DFT results

Calculations on orthorhombic zinc monoantimonide with revPBE yield a K_0 of 43 GPa. In the lab, it shows a bulk modulus of 54.75 GPa (single crystal, 300 K, Hill average of ultrasonic elastic constants).
Calculations on hauerite (manganese disulfide) (space group Pa-3, No. 205) with r2SCAN0 yield a K_0 of 70 GPa. In experiments on it, the bulk modulus is 76 GPa (hauerite, powder, isothermal, static compression).
Calculations on sanmartinite (zinc tungstate) with RPBE, Reuss's bound, as under hydrostatic pressure (remark: it relaxed far from the starting structure) yield a K_0 of 5 GPa. In the lab, it shows a bulk modulus of 145 GPa (wolframite, powder, high-pressure x-ray diffraction).
With revTPSS, we obtain for chalcopyrite CdGeAs2 (space group I-42d) a K_0 of 55 GPa. In the lab, CdGeAs2 (I-42d) shows a bulk modulus of 69.7 GPa.
With r2SCAN, Reuss's bound, as under hydrostatic pressure, we obtain for hcp cadmium a K_0 of 38 GPa. Measurements on it find a bulk modulus of 44.8 GPa (isothermal, piston-cylinder compression).
Calculations on cubic BaTiO3 (space group Pm-3m) with vdW-DF3-opt2 yield a K_0 of 175 GPa. In experiments on BaTiO3 (Pm-3m), the bulk modulus is 200 GPa (cubic perovskite).
Calculations on CuCrO2 (space group R-3m) with PBE0, Reuss's bound, as under hydrostatic pressure yield a K_0 of 163 GPa. In the lab, it shows a bulk modulus of 156 GPa (3-layer polytype, powder, synchrotron XRD in diamond anvil cell).
Calculations on rock-salt HfN (space group Fm-3m) with PBE0 yield a K_0 of 290 GPa. As measured, HfN (Fm-3m) has a bulk modulus of 306 GPa (rock salt).
With PBE+U, we obtain for Co3O4 (space group Fd-3m) a K_0 of 201 GPa. Experimentally, Co3O4 (Fd-3m) has a bulk modulus of 190.5 GPa (polycrystal, 295 K, resonant ultrasound spectroscopy).
With optB86b-vdW, we obtain for akermanite dicalcium magnesium disilicate a K_0 of 93 GPa. As measured, Ca2MgSi2O7 (P-421m) has a bulk modulus of 93.5 GPa (powder, synchrotron X-ray diffraction).
With B3LYP, we obtain for skutterudite rhodium triarsenide a K_0 of 113 GPa. Measurements on it find a bulk modulus of 130 GPa (skutterudite).
With optB86b-vdW, we obtain for NdB6 (space group Pm-3m) a K_0 of 177 GPa. Measurements on it find a bulk modulus of 205 GPa (single crystal, 200 K, ultrasonic).
With rVV10, we obtain for Lu (lutetium) (space group P6_3/mmc, No. 194) a K_0 of 50 GPa. Experimentally, Lu (P63/mmc) has a bulk modulus of 50 GPa.
Calculations on CsMnBr3 (cesium manganese bromide) (space group P6_3/mmc, No. 194) with r2SCAN+D4 yield a K_0 of 17 GPa.
With HSEsol, we obtain for Na2Mg(CO3)2 (space group R-3, No. 148) a K_0 of 75 GPa. When Na2Mg(CO3)2 (R-3) is measured, the bulk modulus is 68.6 GPa (single crystal, synchrotron single-crystal XRD in a diamond-anvil cell).
Calculations on beta-brass (CuZn) with DFT (PBE) yield a K_0 of 116 GPa. As measured, it has a bulk modulus of 116.2 GPa (298 K, adiabatic).
With SCAN, we obtain for cubic BaF2 (space group Fm-3m) a K_0 of 62 GPa. Experimentally, it has a bulk modulus of 57 GPa (cubic, polycrystal, 293 K).
With BLYP, we obtain for rhombohedral Bi (space group R-3m) a K_0 of 14 GPa. In experiments on it, the bulk modulus is 31.5 GPa (300 K).
Calculations on B2 ruthenium aluminide with vdW-DF-cx yield a K_0 of 218 GPa. In experiments on it, the bulk modulus is 208 GPa.
Calculations on Li2O (lithium oxide) (space group Fm-3m, No. 225) with DFT (r2SCAN) yield a K_0 of 85 GPa. In experiments on Li2O (Fm-3m), the bulk modulus is 90 GPa (anti-fluorite).
With HSEsol, Reuss's bound, as under hydrostatic pressure, we obtain for rhodochrosite (manganese carbonate) (space group R-3c, No. 167) a K_0 of 111 GPa. In the lab, it shows a bulk modulus of 107 GPa (calcite structure, powder, 300 K, high-pressure energy-dispersive XRD).
Calculations on MgCr2O4 (magnesium chromite) (space group Cmcm, No. 63) with optB86b-vdW yield a K_0 of 194 GPa. As measured, it has a bulk modulus of 185.4 GPa (with its pressure derivative fixed at 4, by x-ray diffraction under pressure).
With r2SCAN+D4, we obtain for skutterudite CeOs4P12 a K_0 of 193 GPa. In the lab, it shows a bulk modulus of 150 GPa (filled skutterudite, LaFe4P12 type, x-ray diffraction).
Calculations on cubic BaSnO3 (space group Pm-3m) with optB88-vdW yield a K_0 of 142 GPa. When it is measured, the bulk modulus is 145.87 GPa (cubic, ceramic, 298 K, about 95% dense, derived from measured E and G).
Calculations on Ni3P (space group I-4) with r2SCANh yield a K_0 of 229 GPa. Experimentally, it has a bulk modulus of 195 GPa (schreibersite, 298 K, isothermal, 3rd-order Birch-Murnaghan fit, powder and single-crystal data combined, synchrotron XRD compression).
With r2SCAN+rVV10, we obtain for β-iron monoboride (space group Pnma, No. 62) a K_0 of 242 GPa. As measured, FeB (Pnma) has a bulk modulus of 248 GPa (powder, X-ray diffraction in a diamond anvil cell to 24 GPa).
With r2SCAN, Reuss's bound at 300 K, we obtain for C15 TaV2 a K_0 of 202 GPa. As measured, TaV2 (Fd-3m) has a bulk modulus of 194 GPa (C15, 298 K).
Calculations on alpha-bismuth triborate (space group C2, No. 5) with AM05, Reuss's bound, as under hydrostatic pressure (remark: it relaxed far from the starting structure) yield a K_0 of 28 GPa. As measured, it has a bulk modulus of 38 GPa (high-pressure powder XRD).
With hybrid DFT (HSE06), we obtain for α-silver gallium oxide a K_0 of 156 GPa. When it is measured, the bulk modulus is 172 GPa (delafossite, powder, high-pressure X-ray diffraction).
Calculations on CsCl-type cobalt aluminide with r2SCANh yield a K_0 of 140 GPa. As measured, CoAl (Pm-3m) has a bulk modulus of 162 GPa (CsCl type).
Calculations on cubic perovskite potassium manganese fluoride with r2SCAN+D4 yield a K_0 of 71 GPa. In the lab, it shows a bulk modulus of 64.9 GPa (adiabatic).
Calculations on tetragonal silver gallium sulfide with LAK yield a K_0 of 64 GPa. When it is measured, the bulk modulus is 67 GPa (chalcopyrite).